Hf3O8Si in C2/m, (010) plane strained biaxially by +2% by HSE06@PBE → theoretical band gap E_g 4.5 eV
ordered Hf0.75Zr0.25O2 in Amm2, (001) plane strained biaxially by +1.6% by HSE06@PBE → theoretical band gap E_g 6.1 eV
BrCsI2Sn in P4/mmm, (001) plane strained biaxially by +0.8% by LDA → theoretical band gap E_g 0.0 eV [observed: unstrained BrCsI2Sn (phase not stated): optical gap = 1.37 eV (Tauc plot)]
scandium aluminum phosphide Sc2AlP3 in P-6m2, at 5 GPa by r2SCAN → theoretical band gap E_g 0.0 eV
ordered InTe0.5Se0.5 in P4/mmm, at 6 GPa by TPSS → theoretical band gap E_g 0.0 eV
Pb2SSe in R-3m, -1.5% uniaxial strain along [1-100], other dimensions held by HSE06 → theoretical band gap E_g 0.8 eV [observed: unstrained PbS0.5Se0.5 (alloy, Fm-3m): band gap = 0.33 eV (300 K)]
AsGePPb in R3m, at 2 GPa by PBE+D3 (remark: doubtful: the gap is so narrow that the bands may be crossed or inverted) → theoretical band gap E_g 0.1 eV
magnesium thallium antimonide Mg4TlSb in R-3m by PBE+D3(BJ) → theoretical band gap E_g 0.0 eV
iron cobalt boride FeCoB2 in P21/m, uniaxial [001] strain of +1.5% by PBEsol → theoretical band gap E_g 0.0 eV
PtCoNiSi6 in I4mm, at 6 GPa by PW91 → theoretical band gap E_g 0.0 eV
BGa2InSb4 in P3m1 by r2SCAN → theoretical band gap E_g 0.0 eV
ordered In0.5Al0.5P in P3m1, (11-20) plane strained biaxially by +2% by PBE0@PBE → theoretical band gap E_g 2.6 eV [observed: In0.5Al0.5P (alloy, F-43m): smallest direct gap = 2.69 eV (film, 5 K)]
CaZn2P2 in P-3m1, +3% biaxial strain in the (10-10) plane by PBE → theoretical band gap E_g 0.5 eV
Al3As2GaSb2 in Pm, uniaxial [010] strain of +2% by HSE06@PBE → theoretical band gap E_g 0.9 eV
CsCl-type YZn, (111) plane strained biaxially by -1% by r2SCAN → theoretical band gap E_g 0.0 eV [observed: unstrained YZn (Pm-3m): band gap = 0 eV (a metal, no gap)]
AlC2PbY6 in P4/mmm, (001) in-plane biaxial strain of -3%, no out-of-plane cell relaxation by WC → theoretical band gap E_g 0.0 eV
GeO8Zr3 in P-4m2 by PBE → theoretical band gap E_g 1.0 eV
InSb in P63mc, on the lattice of GaSb by B3LYP → theoretical band gap E_g 1.6 eV [observed: unstrained InSb (zinc blende, F-43m): band gap = 0.17 eV (300 K, FTIR transmittance)]
orthorhombic barium plumbate, relaxed from C2/m by PBE → theoretical band gap E_g 0.2 eV
Al4SSe2Te in P3m1 by PBE+D3(BJ) → theoretical band gap E_g 0.6 eV
zirconium titanium vanadium nitride Zr2Ti2VN5 in R-3m, (0001) plane strained biaxially by +0.8% by LDA → theoretical band gap E_g 0.0 eV
InBGaAl2As5 in R3m, on the lattice of InBGaAl2P5 by HSEsol → theoretical band gap E_g 0.2 eV
tantalum(V) oxide in Cmmm, input structure: Cmmm, No. 65 by PBE → theoretical band gap E_g 2.2 eV [observed: Ta2O5 (phase not stated): band gap = 4.0 eV]
STeW in R3m, (0001) plane strained biaxially by -0.5% by PBEsol → theoretical band gap E_g 0.5 eV
ordered In0.75Al0.25N in Pm, uniaxial [100] strain of -2% by PBE0@PBE → theoretical band gap E_g 2.1 eV
magnesium fluoride in Imma, initial structure: Imma by HSE06@PBE → theoretical band gap E_g 8.6 eV [observed: MgF2 (P42/mnm): band gap = 12.0 eV]
BC2P in P2221 by GW (G₀W₀@PBE) → theoretical band gap E_g 1.5 eV
chromium tantalum nitride CrTaN2 in R-3m by HSE06 → theoretical band gap E_g 0.0 eV
TiRuNiIr in P4mm by LAK → theoretical band gap E_g 0.0 eV
scandium niobate in P-4m2 by HSEsol → theoretical band gap E_g 3.3 eV [observed: ScNbO4 (monoclinic wolframite-type, P2/c): band gap = 4.8 eV (powder, UV-vis diffuse reflectance)]
B1 rubidium fluoride by HSE06@PBE → theoretical band gap E_g 7.8 eV [observed: band gap = 10.3 eV]
ordered Hf0.25Zr0.75O2 in P-4m2, (001) plane strained biaxially by +1.5% by PBE → theoretical band gap E_g 3.8 eV